{"formula": "BaTi2AlO6", "sg": "Cm, no. 8", "case": "+2% uniaxial strain along [001]", "xc": "PBEsol", "DOS within ~0.2 eV of E_F [states/eV per atom]": 0.315, "spin polarization ratio near the Fermi energy [%]": 78.71, "highest spin moment of any atom [μB]": 0.532, "strain energy [meV per atom]": 3.697, "longitudinal stress in uniaxial tension (+) or compression (−) [GPa]": 5.543}
{"formula": "Sn3S2Te", "sg": "P-3m1", "case": "on the lattice of Pb3S2Te", "xc": "r2SCAN", "average distance from each atom to its closest neighbor [Å]": 3.061, "average distance from the Sn site to its 6 nearest neighbors [Å]": 3.082}
{"formula": "Ni5Ge2Si3", "sg": "P2/m, no. 10", "xc": "LDA (VWN)", "DOS within ~0.2 eV of E_F [states/eV per atom]": 0.407}
{"formula": "zinc-blende CuI", "lab value": "volume = 29.08 Å³/atom (diffraction)", "xc": "GFN1-xTB (tight binding)", "volume per atom [Å³ per atom]": 29.7}